First-principles data

When MoW5Co2 (space group P-4m2) is calculated with EAM (force field), the bulk modulus B is 270 GPa.

When Cs2TaSBr5 (space group I4mm, No. 107) is calculated with DFT-PBEsol (remark: without LO-TO splitting), the top zone-centre optical mode is 465 cm^-1.

We ran hybrid DFT (HSE06) on nitratine (nitrate of soda) (space group R-3c, No. 167) and found that its D_calc is 2.222 g/cm^3, its average nearest-neighbor distance is 1.477 Å, its a is 5.099 Å, its lattice parameter c is 16.92 Å and its avg. NN distance at the Na site (6 neighbors) is 2.423 Å. Measurements on it find a density of 2.27 g/cm³ (293 K) and a = 5.08, c = 16.84 Å (soda-niter).

We ran DFT (r2SCAN) on Ta2W2Cu (space group I4/mmm, No. 139) and found that its D_calc is 16.53 g/cm^3, its average nearest-neighbor distance is 2.717 Å and its average distance from Cu to its 8 nearest neighbors is 2.704 Å.

We ran MS1 on AlB2-type zirconium boride and found that its DOS within ~0.2 eV of EF is 0.101 states/eV per atom.

We ran HISS+SOC on Zr4S2Se5Te (space group P3m1) and found that its DOS within ~0.4 eV of EF is 0.148 states/eV per atom.

When In2BP3 (space group I-4m2, No. 119) is calculated with SOGGA, the lowest optical phonon frequency at Γ (imaginary shown as negative) is 46.45 cm^-1.

We ran HLE17 on ordered CdS0.8Se0.2 (space group I-4, No. 82) and found that its CBM effective mass is 0.20 m_e.

We ran hybrid DFT (HSE06) on ZnGa3 (space group P-6m2, No. 187) (at the lattice parameters of ZnAl3) and found that its DOS within ~0.2 eV of EF is 0.333 states/eV per atom and its Fermi-surface average of vF is 11.14 10⁵ m/s.

When Nb3MoW (space group Cmcm, No. 63) is calculated with DFT-PBEsol, the longitudinal wave speed cL in a polycrystal is 5.393 km/s, the vt (polycrystal) is 2.569 km/s and the θD^el is 337.3 K.

When hcp scandium (space group P63/mmc, No. 194) is calculated with MS-B86bl, the DOS within ~0.4 eV of EF is 1.735 states/eV per atom, the orientationally averaged unscreened plasma frequency is 3.677 eV, the free-carrier plasma energy in the ab plane is 3.052 eV, the unscreened plasma frequency along c is 4.683 eV, the directionally averaged resistivity–mean free path product is 9.271 10⁻¹⁶ Ω m² and the (ρλ)_ab is 15.00 10⁻¹⁶ Ω m².

When ordered Zn0.5Cd0.5O (space group P4/mmm, No. 123) (+3.6% uniaxial strain parallel to [001]) is calculated with DFT (r2SCAN), the computed VBM–CBM gap is 0.00 eV.

We ran r²SCAN+D3(BJ) on Sr3MgN (space group Pm-3m, No. 221) and found that its formation enthalpy is -0.40 eV atom⁻¹.

We ran r²SCAN+rVV10 on HfTaCu (space group P4/mmm, No. 123) and found that its mean atomic volume is 17.2 Å^3/atom.

When SrAl (space group Cmcm, No. 63) is calculated with r²SCAN+D3(BJ), the DOS within ~0.2 eV of EF is 0.823 states/eV per atom and the Fermi-surface average of vF is 3.456 10⁵ m/s.

When CaPtGeSi2 (space group I4mm, No. 107) is calculated with hybrid DFT (HSE06), the formation enthalpy is -0.65 eV atom⁻¹.

We ran hybrid DFT (HSE06) on tin(IV) sulfide (space group P21, No. 4) and found that its computed minimum direct band gap is 2.671 eV. As measured, SnS2 (P-3m1) has a smallest direct gap of 2.88 eV (optical measurement).

When ordered Rh2NiAl0.5In2.5 (space group I4/mmm, No. 139) is calculated with DFT (r2SCAN), the formation enthalpy is -0.45 eV atom⁻¹.

When ordered KSe0.25S0.75 (space group P3m1, No. 156) is calculated with r²SCAN+D3(BJ), the static dielectric constant is 6.1.

When Ga2AlAsSb2 (space group P3m1, No. 156) (+1.5% uniaxial strain parallel to [0001]) is calculated with DFT (LDA), the mean atomic volume is 26.5 Å^3/atom.

We ran DFT-PBEsol on In3Al4P7 (space group R3m, No. 160) (+1.2% uniaxial strain parallel to [1-100]) and found that its mean atomic volume is 22.6 Å^3/atom.

When Cs2Cd2SSe2 (space group C2/m, No. 12) is calculated with DFT (LDA), the mean atomic volume is 31.4 Å^3/atom.

We ran SOGGA11 on La2Se3 (space group Fddd) and found that its mean atomic volume is 36.3 Å^3/atom.

We ran DFT-PBEsol on Cu2PtAl3 (space group Cmmm) and found that its bulk modulus B is 151 GPa.

We ran DFT (r2SCAN) on Sr2Cu (space group Fm-3m, No. 225) (at the lattice parameters of Sr2Rh) and found that its Fermi-surface average of vF is 3.830 10⁵ m/s, its orientationally averaged unscreened plasma frequency is 3.810 eV and its directionally averaged resistivity–mean free path product is 14.63 10⁻¹⁶ Ω m².

We ran hybrid DFT (HSE06) on Y3Mg2Al (space group P4/mmm, No. 123) (at the lattice parameters of Y3Ag2Al) and found that its computed VBM–CBM gap is 0.00 eV.

We ran DFT-PBEsol on Be5Ti (space group P6/mmm, No. 191) (at the lattice parameters of Be5Zr) and found that its DOS within ~0.2 eV of EF is 0.348 states/eV per atom.

When K2InF5 (space group P4/mmm, No. 123) is calculated with DFT (r2SCAN), the formation enthalpy is -2.89 eV atom⁻¹.

We ran hybrid DFT (HSE06) on Co2NbSi2 (space group I4/mmm, No. 139) (at the lattice parameters of Co2HfSi2) and found that its lowest optical phonon frequency at Γ (imaginary shown as negative) is 116.0 cm^-1.

We ran SG4 on caesium hexafluorobromate (space group R-3m, No. 166) (biaxially strained by +0.75% in the (11-20) plane) (remark: without LO-TO splitting) and found that its top zone-centre optical mode is 546 cm^-1. Experiment gives unstrained CsBrF6 (R-3) a highest zone-centre phonon of 562 cm⁻¹ (powder, Raman).

When PbCO2Cl (space group C2/m) (-1% biaxial strain in the (010) plane) is calculated with MACE-MPA-0 (machine-learned potential), the mean atomic volume is 17.5 Å^3/atom.

When LaRu2Si2B (space group P4/mmm, No. 123) (at the lattice parameters of LaRu2Al2B) is calculated with DFT-PBEsol, the electron-phonon resistivity at 300 K is 36.8 micro-ohm cm.